| Formula | Symmetry | Case | observed | Functional | Remark | Result |
|---|---|---|---|---|---|---|
| CuAu4 | I4/mmm | - | - | MACE-MPA-0 (machine-learned potential) | - | lowest zone-centre optic mode frequency (negative when imaginary) 43.70 cm-1 |
| AgNi2Sc3 | P4/mmm | - | - | MACE-MPA-0 (machine-learned potential) | - | lowest zone-centre optic mode frequency (negative when imaginary) 71.80 cm-1 |
| Nb4TaC5 | I4/m | - | - | PET-OMat-S (machine-learned potential) | - | lowest zone-centre optic mode frequency (negative when imaginary) 120.3 cm-1 |
| BaAu5 | P6/mmm | - | - | GGA-PBEsol | - | lowest zone-centre optic mode frequency (negative when imaginary) 29.83 cm-1 |
| V2Ti3N4 | C2/m | - | - | PET-MAD-S 1.6 (machine-learned potential) | - | lowest zone-centre optic mode frequency (negative when imaginary) 189.4 cm-1 |
| Ruddlesden-Popper Sr2TiO4 | I4/mmm | +4.5% uniaxial strain along [110], other dimensions held | unstrained Sr2TiO4 (I4/mmm): electronic permittivity 4.5 (powder, infrared reflectivity fit) | GGA-PBEsol | - | lowest zone-centre optic mode frequency (negative when imaginary) -89.32 cm-1; relative permittivity εr (electronic contribution, averaged over directions) 5.030; directionally averaged long-wavelength refractive index 2.243 |
| AgRh2Ge | Fm-3m | - | - | HSE | - | lowest zone-centre optic mode frequency (negative when imaginary) 149.6 cm-1 |
| InGa5AsSb5 | P3m1 | - | - | SevenNet-l3i5 (machine-learned potential) | - | lowest zone-centre optic mode frequency (negative when imaginary) 23.78 cm-1 |
| C9H7As3 | P-1 | at 4 GPa | - | r2SCAN+D3(BJ) | - | lowest zone-centre optic mode frequency (negative when imaginary) 37.10 cm-1 |
| C26H12Se8 | P-1 | - | - | PET-MAD-S 1.6+D3(BJ) (machine-learned potential) | - | lowest zone-centre optic mode frequency (negative when imaginary) 19.04 cm-1 |
| Al2InAg3Se6 | I-4 | - | - | PET-MAD-S 1.6 (machine-learned potential) | - | lowest zone-centre optic mode frequency (negative when imaginary) 27.56 cm-1 |
| C4H6I2N2Zn | Cmcm | - | - | rVV10 | - | lowest zone-centre optic mode frequency (negative when imaginary) -164.0 cm-1 |
| Ru2Ni2Ge3Si | Pm | - | - | PET-OMat-S (machine-learned potential) | - | lowest zone-centre optic mode frequency (negative when imaginary) 97.80 cm-1 |
| nickeline (nickel arsenide) | - | - | - | CHGNet 0.3.0 (machine-learned potential) | - | lowest zone-centre optic mode frequency (negative when imaginary) 48.03 cm-1 |
| ordered Ba0.25Sr0.25Ca0.5Se2 | P422 | - | - | GGA-PBEsol | - | lowest zone-centre optic mode frequency (negative when imaginary) 30.74 cm-1 |
| Ga2S2Te | R-3m | - | - | rev-vdW-DF2 | - | lowest zone-centre optic mode frequency (negative when imaginary) 34.18 cm-1 |
| C14H30Cl2N4O8 | P1 | at 3 GPa | - | r2SCAN+D3(BJ) | doubtful: the cell isn't fully relaxed | lowest zone-centre optic mode frequency (negative when imaginary) 44.12 cm-1 |
| CoSc2Mg2 | I4/mmm | - | - | PET-OMat-S (machine-learned potential) | - | lowest zone-centre optic mode frequency (negative when imaginary) 112.2 cm-1 |
| Pb2GeTe3 | Immm | - | - | PET-MAD-S 1.6 (machine-learned potential) | - | lowest zone-centre optic mode frequency (negative when imaginary) -101.8 cm-1 |
| C3F3BrN2S3 | P21/m | - | - | rVV10 | - | lowest zone-centre optic mode frequency (negative when imaginary) 27.19 cm-1 |
| CdAlNi4Ca4 | Pmmm | - | - | PET-OMat-S (machine-learned potential) | - | lowest zone-centre optic mode frequency (negative when imaginary) 65.52 cm-1 |
| C3H3IN2O3 | P21/m | at 3 GPa | - | HSE06+D3(BJ) | - | lowest zone-centre optic mode frequency (negative when imaginary) 48.96 cm-1 |
| ZrHf2SiC4 | R3m | - | - | PET-OMat-S (machine-learned potential) | - | lowest zone-centre optic mode frequency (negative when imaginary) 52.16 cm-1 |
| CuAg2NiO4 | P2/m | - | - | CHGNet 0.3.0 (machine-learned potential) | - | lowest zone-centre optic mode frequency (negative when imaginary) 60.54 cm-1 |
| Pt3Ta | I4/mmm | - | - | HSEsol | - | lowest zone-centre optic mode frequency (negative when imaginary) 78.05 cm-1 |
| C28H30O2S2 | P-1 | - | - | r2SCAN+D3(BJ) | - | lowest zone-centre optic mode frequency (negative when imaginary) 36.70 cm-1 |
| Co2Ta | Fd-3m | - | - | optPBE-vdW | - | lowest zone-centre optic mode frequency (negative when imaginary) -75.48 cm-1 |
| Li2HCl | R-3m | (0001) plane strained biaxially by +1% | - | GGA-PBEsol | - | lowest zone-centre optic mode frequency (negative when imaginary) 224.5 cm-1 |
| indium(I) bromide (InBr) | Cmcm | (010) plane strained biaxially by -1.5% | - | LDA | - | lowest zone-centre optic mode frequency (negative when imaginary) 26.21 cm-1 |
| Ta4Ti3 | P6/mmm | - | - | PET-MAD-S 1.6 (machine-learned potential) | - | lowest zone-centre optic mode frequency (negative when imaginary) 74.22 cm-1 |
| SnAg4La5 | P4/mmm | - | - | PET-OMAD-S (machine-learned potential) | doubtful: it relaxed to a cell whose proportions differ from the given one's by over 8% | lowest zone-centre optic mode frequency (negative when imaginary) 26.59 cm-1 |
| Pt5GeP | P4/mmm | - | - | GAM | - | lowest zone-centre optic mode frequency (negative when imaginary) 67.69 cm-1 |